Calculated properties

According to LAK, Ir₄Cd (R-3m) has a N(E) within ~0.2 eV of E_F of 0.857 states/eV per atom. According to Stillinger-Weber (force field), ordered Hg₀.₇₅Zn₀.₂₅Te (P-4m2) (under biaxial strain of +2.4% in the (001) plane) has a volume per atom of 33 Å3/atom. At the GGA-PBEsol level, ordered Hf₀.₅Zr₀.₅O₂ (Pc) (under biaxial strain of -1% in the (001) plane) shows a longest O bond length in the first coordination shell of 2.238 Å and an out-of-plane strain ε_⊥ for the (001) orientation of 0.685 %. According to GGA-PBEsol, YSc₄N₅ (I4/m) ((110) biaxial strain, ε_∥ = +2%, ε_⊥ = 0) has a mean NN distance of 2.228 Å, a shortest bond length from Sc to its first coordination sphere of 2.198 Å and a longest Sc bond length in the first coordination shell of 2.340 Å. At the r²SCAN level, Li₂Mn₃GaO₈ (R-3m) shows a N(E) within ~0.4 eV of E_F of 0.215 states/eV per atom, a spin polarisation near the Fermi level of -64.27 % and a maximum atom-resolved spin moment of 2.565 μB. According to r2SCAN+D3(BJ), ReSSe (R3m) has a formation energy per atom of -0.3 eV atom⁻¹. At the revPBE level, Ag6STeBr2 (C2) shows a calculated E_g^dir of 0.522 eV. According to HSE, WS₂ (tungsten disulphide) (P6₃/mmc) ((0001) biaxial strain, ε_∥ = +3.6%, ε_⊥ = 0) has a calculated bandgap energy of 1.0 eV. In experiments on unstrained WS2 (P63/mmc), the band gap is 1.35 eV (indirect). According to WC, PbSrHfNbO₆ (F-43m) has a formation energy per atom of -2.8 eV atom⁻¹. At the GGA-PBE level, corundum-type titanium sesquioxide (under biaxial strain of +1% in the (10-10) plane) shows a volume per atom of 11 Å3/atom. Measurements on unstrained Ti2O3 (R-3c) find a volume of 10.53 Å³/atom (diffraction). At the SevenNet-l3i5 (machine-learned potential) level, ZnGeCSe (I212121) shows a formation energy per atom of 0.2 eV atom⁻¹. At the LDA level, Si (silicon) (remark: without LO-TO splitting) shows a highest optical phonon frequency at Γ of 512 cm^-1. Experimentally, Si (Fd-3m) has a highest zone-centre phonon of 520 cm⁻¹ (Raman scattering).